First-principles data

In the lab, Ar (solid) at ambient pressure shows a band gap of 14.2 eV (ionization to conduction band bottom). r2SCAN+D3(BJ) predicts that cubic Ar in Fm-3m (at 4 GPa) has a calculated bandgap energy of 10.18 eV.
SG4 gives Li5HF4 in R-3m a bulk modulus B<sub>0</sub> of 62 GPa.
GGA-PBEsol predicts that monoclinic Ti<sub>3</sub>Ni<sub>3</sub>PtBi<sub>4</sub> in Cm has an E<sub>f</sub> of -0.34 eV/atom.
DFT-LDA gives orthorhombic Au<sub>2</sub>GaSn<sub>2</sub> in Cmc2<sub>1</sub> (ε_[010] = -1.2%, uniaxial) a DOS near E<sub>F</sub> (about ±0.2 eV) of 0.258 states/eV per atom.
r2SCAN+rVV10 predicts that CuV2Se4 in C2/m has a DOS near E<sub>F</sub> (about ±0.2 eV) of 0.659 states/eV per atom.
PBEsol+DMFT predicts that tetragonal MnPd<sub>5</sub>Si in P4/mmm (under biaxial strain of +3.6% in the (001) plane) has a largest lasting magnetic moment of any d shell in the paramagnetic regime of 4.165 Bohr magnetons and a max. instantaneous d moment of 4.239 Bohr magnetons.
r²SCAN gives tetragonal Fe<sub>2</sub>NiSi in P4/mmm a second-order elastic constant C<sub>33</sub> of 309.3 GPa, a second-order elastic constant C<sub>44</sub> of 81.63 GPa and a largest atomic spin magnetic moment of 2.584 Bohr magnetons.
GGA-PBEsol gives orthorhombic Ca<sub>2</sub>AuZn<sub>2</sub> in Immm an E<sub>f</sub> of -0.45 eV/atom.
GGA-PBEsol gives Ni3Ti-type TiPt<sub>3</sub> (+2.25% [0001]/[11-20] shear strain) a DOS near E<sub>F</sub> (about ±0.4 eV) of 0.560 states/eV per atom, an energy difference ΔE with respect to the unstrained lattice of 2.335 meV atom⁻¹ and a shear stress component of 2.233 GPa.
vdW-DF2 predicts that monoclinic TaMo<sub>3</sub>SSe<sub>7</sub> in Pm has an average volume per atom of 23.4 Å3/atom.
When unstrained Mg3P2O8 (P21/c) is measured, the volume is 12.18 Å³/atom (diffraction). PET-MAD-S 1.6 (machine-learned potential) gives orthorhombic Mg<sub>3</sub>P<sub>2</sub>O<sub>8</sub> in Cmce (under biaxial strain of -2% in the (001) plane) an average volume per atom of 9.6 Å3/atom.
r²SCAN predicts that Au2HgGeS4 in I-42m has an average volume per atom of 22.8 Å3/atom.